As measured, Fe (δ, Im-3m) has a mean surface energy of 2.08 J/m² (solid at melting point). At the r2SCAN level, the (11-20) surface plane of Fe in No. 191 (d_slab = 5.7 Å) (remark: doubtful) shows an E_surf of 2.34 J/m2.
According to PBEsol, the (110) surface plane of CoPt2Ni in No. 25 (d_slab = 6.5 Å) has an E_surf of 2.02 J/m2.
According to PBEsol, the (001) surface plane of Ti2Sn in No. 63 (d_slab = 8.9 Å) has an E_surf of 1.77 J/m2.
According to PBEsol, the (100) surface of CrFeCo2 in I-4m2 (6.9 Å film) (remark: doubtful) has an electron work function of 4.64 eV.
At the HSE06+D3(BJ) level, YSc2H3I6 in No. 8 shows a mean atomic volume of 23.1 Å³ per atom.
According to AM05, As substituting for Te (site 4 of 4) in a sheet of ZrTiSe2Te2 (1 in 12) (remark: doubtful: it includes the strain energy of another functional's geometry) has a substitution energy of 0.93 eV.
According to rev-vdW-DF2, CsRbPtC2 in No. 156 (remark: doubtful) has a directionally averaged hole effective mass (harmonic mean) of 0.375 m₀.
According to PBEsol, Y2Mn2ReNiSi4 in I-4 (remark: doubtful) has a net magnetization of 0.28 μB per atom.
According to r2SCAN+SOC, the (010) surface plane of Ca3Ga4Al2 in No. 12 (d_slab = 6.6 Å) has an electron work function of 3.69 eV.
At the rVV10 level, Zr substituting for Mo in 2H-MoSe2 in P63/mmc (1 in 8) shows a substitution energy of -0.71 eV.
At the r2SCAN+D3(BJ) level, Ag8In2Sn in C2/m shows a calculated energy band gap of 0.00 eV.
At the PBEsol level, an Au-on-Hg substitution (4-fold site) in Cs5Hg19 in No. 87 (1 in every 19 substituted) shows a density of states N(E) averaged over approximately EF ± 0.4 eV of 0.357 states/eV per atom.
At the MVS level, the (10-10) surface plane of YAuIn in No. 189 (d_slab = 6.6 Å) shows an electron work function of 3.46 eV.
At the r2SCAN level, AgInSe2 in No. 166 shows a density of states N(E) averaged over approximately EF ± 0.4 eV of 0.271 states/eV per atom.
At the r2SCAN level, Sr substituting for V in D022 VAl3 in I4/mmm (1 in 9) shows a density of states N(E) averaged over approximately EF ± 0.4 eV of 0.292 states/eV per atom.
According to MS1, a neutral Mg interstitial in Mg4Au2In in R-3m (28-atom cell) has a density of states N(E) averaged over approximately EF ± 0.4 eV of 0.301 states/eV per atom.
When V (Im-3m) is measured, the volume is 13.89 Å³/atom (diffraction). According to r2SCAN, bcc V has a mean atomic volume of 13.3 Å³ per atom.
At the MACE-MPA-0 (machine-learned potential) level, the (010) surface of HgZn2Te3 in Imm2 (13.2 Å film) shows an E_surf of 0.19 J/m2.
According to optB88-vdW, a neutral Al vacancy in In2AlP3 in C2221 (24-atom cell) has a calculated largest energy gap near the Fermi level of 1.236 eV and a calculated E_LUMO − E_HOMO of 0.000 eV.
At the MS-B86bl level, the (010) surface plane of Y2Cu2O5 in No. 12 (d_slab = 7.8 Å) shows an ionization energy of 4.04 eV.
According to r2SCAN, Cs2TlRhCl6 in No. 225 has a cell parameter a of 10.70 angstrom.
At the MS-PBEl level, Ca2Sc2AlZn7 in No. 6 (pair in the far arrangement) (remark: doubtful: the average over energy may be far from the value at the Fermi level itself, and can even change the other way) shows a density of states N(E) averaged over approximately EF ± 0.4 eV of 0.510 states/eV per atom.
At the r2SCAN+rVV10 level, the (110) surface plane of Rb3CrH6 in No. 225 (d_slab = 12.3 Å) shows an electron affinity χ of 1.26 eV.
According to PBEsol+U+SOC, the (001) surface plane of GdRu2B2 in No. 70 (d_slab = 4.9 Å) has a density of states N(E) averaged over approximately EF ± 0.2 eV of 0.480 states/eV per atom, a largest local magnetic moment (spin contribution) of 6.864 μ_B and a largest magnitude of the atomic orbital moment μL of 0.004 μ_B.
According to LDA, neutral interstitial Pt in MgPt2Ga in No. 194 (32-atom supercell, elemental reference states) (remark: doubtful: it includes the strain energy of another functional's geometry) has a defect formation energy of -1.29 eV.
According to r2SCAN, a neutral H interstitial defect in BaRh2Si9 in No. 2 (48-atom supercell, elemental reference states) has a defect formation energy of 0.59 eV.
According to SOGGA11, Se substituting for S (site 4 of 8) in Ta2WSnS8 in P1 (1 in 16) (remark: doubtful: it includes the strain energy of another functional's geometry) has a substitution energy of 0.23 eV.
According to r2SCAN, a neutral Mo monovacancy in NbW5Mo2 in No. 12 (24-atom supercell) has a density of states N(E) averaged over approximately EF ± 0.4 eV of 0.546 states/eV per atom.
According to r2SCAN, a Fe-on-Co substitution in CoPtO4 in No. 109 (1 in every 4 substituted) has a density of states N(E) averaged over approximately EF ± 0.4 eV of 0.430 states/eV per atom.
At the PBEsol level, the (010) surface plane of Sc3AsTe in No. 11 (d_slab = 7.9 Å) shows a calculated energy band gap of 0.00 eV.
At the HSE06 level, the (100) surface plane of Ba2SbSnP in No. 11 (d_slab = 7.4 Å) shows an electron affinity χ of 2.29 eV.
According to PBEsol, a Pd-on-Cu substitution (6-fold site) in CuFeSb in No. 166 (1 in every 8 substituted) has a density of states N(E) averaged over approximately EF ± 0.4 eV of 0.816 states/eV per atom, a DOS spin polarization near EF of -40.42 %, a total spin magnetic moment of the cell of 13.66 μ_B and a largest local magnetic moment (spin contribution) of 2.008 μ_B.